Computed values

At the r2SCAN-L level, TiMnCoSn (No. 216) (+3% biaxial strain in (001), no Poisson relaxation) shows a density of states within about 0.2 eV of the Fermi level of 0.196 states/eV per atom, a mean Fermi velocity of 1.389 10⁵ m/s, an energy relative to the unstrained cell of 30.72 meV/atom and a mean in-plane stress, positive in tension of 11.18 GPa. At the HISS level, SrAuSi (No. 194) shows a density of states within about 0.2 eV of the Fermi level of 0.568 states/eV per atom. According to WC+SOC, WGe2 (I4/mmm) (+1% biaxial strain in the (001) plane) has a density of states within about 0.2 eV of the Fermi level of 0.274 states/eV per atom and a mean Fermi velocity of 4.157 10⁵ m/s. At the DFT (PBEsol) level, SrAg2Zn (No. 166) shows a density of states within about 0.2 eV of the Fermi level of 0.420 states/eV per atom, a mean Fermi velocity of 8.106 10⁵ m/s, a shear modulus (Hill average) of 20.94 GPa, a Young's modulus (Hill average) of 54.60 GPa, an elastic constant C11 of 100.4 GPa and an elastic constant C12 of 45.86 GPa. At the DFT (PBEsol) level, Hf6PtAl2 (P-62m) (at 8 GPa) shows a density of states within about 0.2 eV of the Fermi level of 0.838 states/eV per atom. At the hybrid DFT (HSE06) level, Ca2Ni3As (No. 166) (at the lattice parameters of Ca2Rh3As) shows a density of states within about 0.2 eV of the Fermi level of 0.582 states/eV per atom. According to DFT (r2SCAN), Ti2RuAl5 (No. 65) has a density of states within about 0.2 eV of the Fermi level of 0.609 states/eV per atom. According to optB86b-vdW, HfTiPt2W2 (Imm2) has a density of states within about 0.2 eV of the Fermi level of 1.060 states/eV per atom. At the WC level, TiPtNi2 (Cmcm) shows a density of states within about 0.2 eV of the Fermi level of 0.297 states/eV per atom. At the DFT (PBEsol) level, GaTeS (No. 63) (external pressure of 4.5 GPa) shows a density of states within about 0.2 eV of the Fermi level of 0.306 states/eV per atom. At the HISS level, Pt2Cu3 (R-3m) shows a density of states within about 0.2 eV of the Fermi level of 0.256 states/eV per atom. In experiments on unstrained MnPd2In (Fm-3m), the ordered moment is 4.3 μB (for Mn, by neutron diffraction). At the r2SCAN+SOC level, Heusler MnPd2In (+1.5% (001) biaxial strain) shows a density of states within about 0.2 eV of the Fermi level of 0.428 states/eV per atom, a largest spin moment on one atom of 4.187 μB and a largest orbital moment on one atom, in size of 0.007 μB.